First-principles data

With r2SCAN+U, we obtain for CaV2O4 in Fddd a mean atomic volume of 12.0 Å³ per atom. When CaV2O4 (Pnma) is measured, the volume is 10.54 Å³/atom (diffraction).
Calculations on rhombohedral BaCeO3 in R-3c with hybrid DFT (HSE06) yield a calculated direct gap E_g^dir of 4.13 eV. In the lab, BaCeO3 (Pnma) shows an optical gap of 4.1 eV (at an unstated temperature, by optical absorption spectroscopy).
With DFT (r2SCAN), we obtain for Cu₃N₂I₃ in Pmma, orthorhombic a formation energy of -0.14 eV atom⁻¹.
Calculations on La2Cu2SeS3 in P21 (no spin) with DFT-PBE yield a mass density of 5.61 g/cm^3 and an atomization energy per atom of 4.86 eV atom⁻¹.
Calculations on In₂Ba₃O₄S₂ in Amm2, orthorhombic with r2SCAN+rVV10 yield a net magnetic moment μ of 0.00 μB per atom.
With DFT (r2SCAN), we obtain for HfO2 in Pnma a mass density of 10.51 g/cm^3, an energy relative to competing phases of 37 meV atom⁻¹ and an atomization energy per atom of 7.82 eV atom⁻¹. Experiment gives HfO2 (phase not stated) a cohesive energy of 7.98 eV per atom (atomization enthalpy at 298 K, from measured heats, thermochemical cycle). Experiment gives HfO2 (tetragonal, P42/nmc) a density of 10 g/cm³.
Calculations on Cr₂Cs₂Cl₅F in Cc, monoclinic with r2SCAN+U+rVV10 yield a max. atomic moment of 3.10 μB, a magnetization of 0.00 T and an energy gain of the FM state over the most stable alternative spin configuration of -12.2 meV per magnetic atom.
With DFT (r2SCAN), we obtain for AuIn₂ intermetallic in Fm3̄m, cubic a mass density of 9.99 g/cm^3, an energy relative to competing phases of -60 meV atom⁻¹, an atomization energy per atom of 3.05 eV atom⁻¹ and a N(E_F) of 0.33 per eV per atom. When AuIn2 (Fm-3m) is measured, the density is 10.3 g/cm³.
With DFT (r2SCAN), we obtain for GdAuAl₂ intermetallic in Cmcm, orthorhombic a formation energy of -0.70 eV atom⁻¹.
Calculations on Ba3W2O9 in R-3c with DFT (r2SCAN) yield a G of 26 GPa and a Young's modulus E of 69 GPa.
With DFT (r2SCAN), we obtain for BaKAsO₄ in Pnma, orthorhombic a net magnetic moment μ of 0.00 μB per atom.
Calculations on Zn₂Sc₂C₅N₁₀ in C2/m, monoclinic with r2SCAN+D4 yield a mass density of 3.07 g/cm^3 and an energy relative to competing phases of 49 meV atom⁻¹.
Calculations on lithium osmium tungsten oxide (LiOsWO₆) in P4̄2₁m, tetragonal with hybrid DFT (HSE06) yield an E_g (HSE06) of 1.66 eV.
Calculations on P4S3Cl2 in P21/m with r2SCAN+D4 yield a mean atomic volume of 27.0 Å³ per atom.
Calculations on silver fluoride (Ag₂F₅) in C2/m, monoclinic with DFT (r2SCAN) yield a mean atomic volume of 16.2 Å³ per atom. In experiments on Ag2F5 (P-1), the volume is 13.96 Å³/atom (diffraction).
With DFT-PBE, we obtain for chromium molybdenum fluoride (CrMoF₆) in R3̄, rhombohedral a mass density of 3.89 g/cm^3, an energy relative to competing phases of 1 meV atom⁻¹ and an atomization energy per atom of 4.62 eV atom⁻¹.
With r2SCAN with spin-orbit coupling in second variation, we obtain for Mn2NI in R-3m an orbital magnetic moment of the most magnetic atom (r2SCAN) of 0.002 μB.
Calculations on cesium rubidium calcium chloride (Cs₂RbCaCl₅) in Pmc2₁, orthorhombic with r2SCAN+rVV10 yield a mean atomic volume of 36.2 Å³ per atom.
Calculations on copper mercury gallium oxide (CuHg₂GaO₄) in P2/m, monoclinic with DFT (r2SCAN) yield a net magnetic moment μ of 0.00 μB per atom.
Calculations on KSiF5·H2O in Cm with hybrid DFT (HSE06) yield a calculated bandgap energy of 9.52 eV.
Calculations on ReF4 in Cmce with DFT (r2SCAN) yield a mass density of 6.71 g/cm^3 and an atomization energy per atom of 4.36 eV atom⁻¹. As measured, ReF4 (tetragonal) has a density of 7.49 g/cm³ (298 K).
With DFT (r2SCAN), we obtain for Ni₅YGeSi₂ in Cmcm, orthorhombic a mass density of 6.88 g/cm^3, an energy relative to competing phases of 23 meV atom⁻¹, an atomization energy per atom of 5.14 eV atom⁻¹ and a N(E_F) of 0.46 per eV per atom.
Calculations on iron tantalum telluride (FeTaTe₃) in P2₁/m, monoclinic with r2SCAN+rVV10 yield a max. atomic moment of 2.78 μB, a magnetization of 0.00 T and an energy gain of the FM state over the most stable alternative spin configuration of -91 meV per magnetic atom.
Calculations on MnMo2O4 in R-3m (element: Mo) with PBEsol+U+V (U and V by linear response) yield a PBEsol+U+V max. site moment of 4.08 μB.
Calculations on AuNaCO₃ in Cmmm, orthorhombic with HSE06+D3 yield a calculated bandgap energy of 1.46 eV.
Calculations on CuLuTeSe in P3m1, trigonal with hybrid DFT (HSE06) yield a calculated bandgap energy of 1.61 eV.
With DFT (r2SCAN), we obtain for YLaGeBr₂ in R3m, rhombohedral a mass density of 4.72 g/cm^3, an energy relative to competing phases of 16 meV atom⁻¹ and an atomization energy per atom of 4.63 eV atom⁻¹.
With r2SCAN+rVV10, we obtain for HgTl₂SiTe₄ in C222, orthorhombic a net magnetic moment μ of 0.00 μB per atom.
Calculations on strontium iron tungsten oxide (Sr₃Fe₂W₂O₁₂) in R3, rhombohedral (element: Fe) with r2SCAN, contact part yield a Fermi contact field at the iron nucleus of 29.0 T.
With DFT (r2SCAN), we obtain for potassium thallium copper chloride (K₂Tl₄Cu₃Cl₁₀) in Pmm2, orthorhombic a mass density of 4.91 g/cm^3, an energy relative to competing phases of 30 meV atom⁻¹, an atomization energy per atom of 3.02 eV atom⁻¹ and a N(E_F) of 0.27 per eV per atom.
With r2SCAN+rVV10, from the elastic constants, we obtain for potassium silver vanadium sulfide (KAg₂VS₄) in I4̄2m, tetragonal a v_L (polycrystal) of 3.85 km/s, a polycrystalline transverse sound velocity of 1.73 km/s and a Θ_D (elastic) of 200 K.
Calculations on V₃O₅F in Pmn2₁, orthorhombic with r2SCAN+U+rVV10 yield a mass density of 4.60 g/cm^3 and a N(E_F) of 0.174 per eV per atom.